First-principles data

Compound & Space group & System & experimental value & Functional & Result \\
\hline
Ca2Ir3Ga & P63/mmc & - & - & r²SCAN & magnetic moment 0.00 μB per atom \\
SnGaPtEu & Cmc2$_1$, orthorhombic & - & - & r²SCAN & magnetic moment 1.74 μB per atom \\
Au$_2$CrNb$_2$ & I4/mmm, tetragonal & - & - & r²SCAN & density 12.77 g/cm³; cohesive energy 4.67 eV/atom; states at Fermi level 0.57 per eV per atom \\
MnBe$_2$O$_3$ & Cc, monoclinic & - & - & HSE06 & calculated least direct gap 4.63 eV \\
SO$_3$Cl$_2$ & P2$_1$, monoclinic & - & - & rev-vdW-DF2 & magnetic moment 0.00 μB per atom \\
FeMnLiO$_3$ & C222$_1$, orthorhombic & - & - & r²SCAN & density 3.99 g/cm³; energy above competing phases 14 meV/atom; cohesive energy 4.92 eV/atom \\
Lu$_3$SeSF$_5$ & R3m, rhombohedral & - & - & G₀W₀@r2SCAN (with r2SCAN's spin-orbit coupling added) & calculated least direct gap by G0W0 with spin-orbit coupling 4.80 eV; calculated excess of the least direct gap over the band gap by G0W0 with spin-orbit coupling 1.03 eV \\
Ga$_3$RuNi$_2$Y$_3$ & P-62m, hexagonal & - & - & r²SCAN & volume 18.1 Å³ per atom \\
Mn$_2$YAs$_2$ & P-3m1, trigonal & - & - & r²SCAN & magnetic moment 0.00 μB per atom \\
tetragonal dimolybdenum boride & I4/mcm, tetragonal & - & bulk modulus = 310 GPa (powder, XRD in a diamond anvil cell to 40 GPa) & r²SCAN & bulk modulus 305 GPa \\
Au$_3$NaSe$_2$ & P-3m1, trigonal & - & - & HSE06 & formation energy -0.35 eV per atom \\
NiSi$_3$P$_4$ & P-43m, cubic & - & NiSi3P4 (I-42m): volume = 17.22 Å³/atom (diffraction) & r²SCAN & volume 17.3 Å³ per atom \\
MoGaO$_3$ & R-3, rhombohedral & - & - & r²SCAN & magnetic moment 0.00 μB per atom \\
PtTiSe4 & P2/m & - & - & HSE06+D3 & magnetic moment 0.00 μB per atom \\
erbium oxyselenide & P-3m1, trigonal & - & - & PBE & formation energy -3.12 eV per atom \\
Ru$_4$Co$_3$CuO$_{12}$ & Im-3, cubic & - & - & r²SCAN & density 6.91 g/cm³; energy above competing phases 154 meV/atom; cohesive energy 4.91 eV/atom; states at Fermi level 0.20 per eV per atom \\
elpasolite Cs2LiYCl6 & Fm-3m & - & - & diffusion Monte Carlo on cohesion (with LDA's fixed nodes, against r2SCAN+rVV10) & correction by diffusion Monte Carlo to the cohesive energy -0.01 eV per atom \\
Sn$_2$Sc$_6$B$_3$ & I4/mmm, tetragonal & - & - & r²SCAN & magnetic moment 0.00 μB per atom \\
ErLiS$_2$ & R-3m, rhombohedral & - & - & rev-vdW-DF2 & volume 19.6 Å³ per atom \\
CoRa$_2$F$_6$ & I4/mmm, tetragonal & - & - & r2SCAN+U & volume 16.0 Å³ per atom \\
OsCaBa$_2$O$_6$ & Fm-3m, cubic & - & - & r²SCAN & density 6.82 g/cm³; cohesive energy 5.65 eV/atom; states at Fermi level 0.52 per eV per atom \\
CrNbO4 & Pnc2 & - & - & r2SCAN+rVV10 & energy above competing phases 9 meV/atom \\
NiYLiSi & F-43m, cubic & - & - & r²SCAN & density 5.07 g/cm³; energy above competing phases 90 meV/atom; cohesive energy 4.29 eV/atom \\
Ba$_5$O$_8$ & I4/mmm, tetragonal & - & - & r²SCAN & volume 18.5 Å³ per atom \\
Ho$_4$O$_7$BCl & P2$_1$/c, monoclinic & - & - & r2SCAN+rVV10 & formation energy -3.71 eV per atom \\
Al$_4$FeZr$_5$ & Cm, monoclinic & - & - & r²SCAN & density 5.50 g/cm³; energy above competing phases 36 meV/atom; cohesive energy 5.19 eV/atom; states at Fermi level 0.57 per eV per atom \\
Ta$_2$HfNiO$_8$ & Cmm2, orthorhombic & - & - & PBE & density 8.45 g/cm³; energy above competing phases 50 meV/atom; cohesive energy 6.98 eV/atom \\
MoCs$_2$ICl$_5$ & C2/m, monoclinic & - & - & r2SCAN+U+rVV10 & formation energy -1.60 eV per atom \\
Hf$_3$Ba$_4$S$_{10}$ & I4/mmm, tetragonal & - & - & r²SCAN & formation energy -2.17 eV per atom \\
Ba$_3$SbBr$_3$ & Pm-3m, cubic & - & - & r2SCAN+rVV10 & calculated least direct gap 1.17 eV \\
ScZrCoNiGa2 & Pmn21 & no spin & - & PBE & formation energy -0.59 eV per atom \\
Cs$_{2}$TaSbO$_{6}$ & Imma, #74 & - & - & r²SCAN & formation energy -2.19 eV per atom \\